DFT results

crystal  symmetry  case  functional  remark  theoretical VBM–CBM gap [eV]  measured
Ti2BC  #63  -  r2SCAN meta-GGA  -  0.0  -
SrHf(BO3)2  #167  -  HSE06 hybrid DFT  -  7.2  -
lanthanum oxytelluride (La2O2Te)  #139  -  HSEsol  -  2.8  -
cubic lanthanum dihydride  -  without spin polarization  r2SCAN meta-GGA  -  0.0  LaH2 (Fm-3m): band gap 0 eV (metallic, no gap)
ErCuO2  #166  -  HSE06 hybrid DFT  4f levels left out  3.9  -
BeZnAl2As2Te2  #113  -  HSE06 hybrid DFT  -  2.4  -
NbO(AsO4)  #85  -  DD-r2SCANH with spin-orbit coupling  -  5.8  -
ZnScInSnO6  #146  -  G0W0 with spin-orbit coupling  -  4.4  -
KZnSiO2(BO3)  #19  -  HSE06 hybrid DFT  -  5.5  -
CoScTe  #216  -  HSE06 hybrid DFT  -  1.3  -
AcTa3O9  #62  -  HSE06 hybrid DFT  -  4.3  -
ordered Cu3Te1.5S0.5  #161  -  HSE06 hybrid DFT  -  0.0  -
Sc2Se  #129  -  r2SCAN meta-GGA  -  0.0  -
Ba4SbI5  #12  -  HSEsol  -  1.9  -
zinc silicate (Zn2SiO4)  #148  -  r2SCAN+rVV10  -  3.5  band gap 5.4 eV (willemite)
CaMgAl4C4  P-3m1  -  HSE06 hybrid DFT  -  1.7  -
Bi5Ir3Mo12O48  #146  -  HSE06 hybrid DFT  -  2.9  -
Ca2WTeO8  #82  -  DD-RSH-CAM with spin-orbit coupling  -  6.6  -
Al(NH3)PO4  #143  -  HSE06 hybrid DFT  -  7.0  -
BeSi4O9  C2  -  HSE06 hybrid DFT  -  7.6  -
KLi2Zr3Rh2Pt2Bi3Te2  #115  -  r2SCAN+rVV10  -  0.0  -
europium orthoborate (EuBO3)  #14  -  HSE06 hybrid DFT  -  3.2  -
SrPbIn2Ge8N14  #1  -  DD-RSH-CAM with spin-orbit coupling  -  3.2  -
Cu5In2Al3O10  #12  -  an optimally tuned hybrid with spin-orbit coupling  -  3.2  -